Computed values

According to PET-OMat-S (machine-learned potential), 21R-SiC has an average volume per atom of 10 A^3/atom. In experiments on SiC (P3m1), the volume is 10.35 Å³/atom (diffraction).

At the PBEsol level, Y3Sc4GaN8 (Pmmm) (+1% uniaxial strain along [100]) shows an a-axis lattice constant of 3.297 Å, a lattice parameter b of 6.486 Å, a c-axis length of 9.196 Å, a theoretical density of 5.306 g/cm^3, an avg. NN distance r_NN of 2.257 Å and a shortest N–neighbor distance in the first coordination shell of 2.214 Å.